Computed values

tetragonal barium tantalum ruthenium oxide (Ba2TaRuO6) (P4/mmm, tetragonal); rSCAN; density of states within about 0.2 eV of the Fermi level 0.204 states/eV per atom; spin polarisation near the Fermi level -74.60 %; largest spin moment on one atom 0.835 μB
orthorhombic FeTeSe (Pmn21, orthorhombic); PBE; lowest optical phonon at the zone centre (negative if imaginary) 121.8 cm⁻¹
monoclinic tantalum tungsten platinum silicide (Ta2WPtSi4) (Pm, monoclinic); PET-OMat-S (machine-learned potential); formation energy -0.22 eV/atom
trigonal lead niobium oxide (Pb4Nb2O9) (P-3m1, trigonal); r2SCAN; volume 15.9 Å³/atom
tetragonal copper zinc titanium sulfide (Cu2ZnTiS4) (I-42m, tetragonal); r2SCAN; formation energy -0.92 eV/atom
rhombohedral Y3Pd4 intermetallic (R-3, rhombohedral), under uniaxial strain of +1.5% in the [0001] direction; PBEsol; volume 20.0 Å³/atom
cubic strontium hafnium oxide (SrHfO3) (Pm-3m, cubic), at 20 GPa; LDA (remark: without LO-TO splitting); highest zone-center phonon frequency 750 cm-1
hexagonal-diamond Ge (P63/mmc, hexagonal), under uniaxial strain of +1% in the [11-20] direction; PBEsol; theoretical band gap 0.00 eV
hexagonal TiWAl intermetallic (P-6m2, hexagonal), at 5 GPa; PBE; density of states at the Fermi level 0.442 states/eV per atom; mean Fermi velocity 5.089 10⁵ m/s
CrMoN2 (Pmma); r2SCAN (remark: doubtful: the cells may differ in a second way, such as a distortion that only some of them made, so their differences needn't come from the stated change); density of states within about 0.4 eV of the Fermi level 0.564 states/eV per atom
trigonal hafnium zirconium oxide (Hf2ZrO6) (P-3m1, trigonal); PBE; theoretical smallest direct gap 3.772 eV
tetragonal ZnLaPO (P4/nmm, tetragonal); LDA; hole mass (harmonic mean over directions) 0.397 m_e
TaNb3C4 (P-6m2); WC; theoretical band gap 0.00 eV
Mg4TeSeS2 (Cm); r2SCAN; theoretical band gap 2.55 eV
Heusler SnCuNi2; PET-OMat-S (machine-learned potential); volume 13.3 Å³/atom; vs expt.: volume = 13.05 Å³/atom (diffraction)
tetragonal cadmium mercury nickel oxide (CdHgNi4O8) (I-4m2, tetragonal); PET-OMat-S (machine-learned potential); elastic constant C44 65.43 GPa; Poisson's ratio (Hill average) 0.354; longitudinal speed of sound in a polycrystal 5.027 km/s; transverse speed of sound in a polycrystal 2.388 km/s; elastic Debye temperature 352.7 K
hexagonal copper selenide (CuSe) (P63mc, hexagonal); MS2; density of states within about 0.2 eV of the Fermi level 0.695 states/eV per atom; mean Fermi velocity 4.784 10⁵ m/s
cubic LiAg7 intermetallic (Fm-3m, cubic), +4.5% shear deformation between [001] and [110]; LDA (remark: doubtful: the k-mesh, or the interpolation on it, may be too coarse); density of states within about 0.2 eV of the Fermi level 0.285 states/eV per atom
ZnCd3O4 (P-43m), +1% biaxial strain in the (001) plane, other dimensions held; PBE; mean distance to the nearest neighbour 2.103 Å; shortest distance from O to its first shell of neighbours 2.026 Å; longest distance from O to its first shell of neighbours 2.232 Å
monoclinic aluminum gallium oxide (Al3GaO6) (Cm, monoclinic), biaxially strained by -4.5% in the (010) plane, cell otherwise fixed; r2SCAN (remark: without LO-TO splitting); highest zone-center phonon frequency 927 cm-1
CeHfO4 (C2/c); PBEsol; volume 12.5 Å³/atom
Cu2InAlO4 (P-3m1), +1% biaxial strain in the (10-10) plane; HSEsol; theoretical smallest direct gap 3.162 eV
monoclinic SnC2O6 (C2, monoclinic), +2.25% shear deformation between [001] and [010]; PBEsol; theoretical band gap 2.67 eV
monoclinic strontium lutetium aluminum germanide (SrLuAl4Ge4) (P2/m, monoclinic); PBE; volume 22.0 Å³/atom